First-principles data

We ran DFT-LDA on NbNBr in P3m1, no. 156 and found that its average volume per atom is 16.6 Å³/atom.
In the lab, Cs2LiInCl6 (R-3m) shows a volume of 28.02 Å³/atom (diffraction). When Cs2LiInCl6 in R-3m, no. 166 is calculated with GGA-PBEsol, the average volume per atom is 27.4 Å³/atom.
When SnSiO4 in Pmmm is calculated with SevenNet-0+D3(BJ) (machine-learned potential), the average volume per atom is 10.2 Å³/atom.
When Ti2SiGeN4O2 in P1, no. 1 is calculated with GGA-PBEsol, the average volume per atom is 14.7 Å³/atom.
When HfTiSi2 in Pmc2_1, no. 26 is calculated with MACE-MPA-0 (machine-learned potential), the average volume per atom is 16.0 Å³/atom.
We ran GGA-PBEsol on InGaS3 in R3c, no. 161 and found that its average volume per atom is 19.9 Å³/atom.
When ZrTi3S2O6 in C2/m, no. 12 is calculated with PBE+U, the average volume per atom is 13.4 Å³/atom.
We ran PET-MAD-S 1.6 (machine-learned potential) on AlB2N3 in Cm, no. 8 and found that its average volume per atom is 8.9 Å³/atom.
We ran PET-OMat-S+D3(BJ) (machine-learned potential) on Sn3Si2C4Ge in P1, no. 1 and found that its average volume per atom is 15.2 Å³/atom.
When Hf3VN4 in C2/m, no. 12 is calculated with MACE-MPA-0 (machine-learned potential), the average volume per atom is 11.0 Å³/atom.
In the lab, AuTl2 (I4/mcm) shows a volume of 24.60 Å³/atom (diffraction). We ran PET-OMAD-S (machine-learned potential) on AuTl2 in I4/mcm, no. 140 and found that its average volume per atom is 24.3 Å³/atom.
Experimentally, GaP (F-43m) has a volume of 20.24 Å³/atom (diffraction). When zinc blende GaP is calculated with GGA-PBEsol, the average volume per atom is 20.1 Å³/atom.
Experiment gives HfPtSi (Pnma) a volume of 15.91 Å³/atom (diffraction). When HfPtSi in Pnma, no. 62 is calculated with PET-OMat-S (machine-learned potential), the average volume per atom is 16.2 Å³/atom.
When Hf3ZrCN3 in Cm, no. 8 is calculated with PET-MAD-S 1.6 (machine-learned potential), the average volume per atom is 12.0 Å³/atom.
When Sc3B2AlN6 in Cm, no. 8 is calculated with MACE-MPA-0 (machine-learned potential), the average volume per atom is 12.0 Å³/atom.
We ran PET-OMAD-S+D3(BJ) (machine-learned potential) on ZnCd3S4 in P-43m, no. 215 and found that its average volume per atom is 22.6 Å³/atom.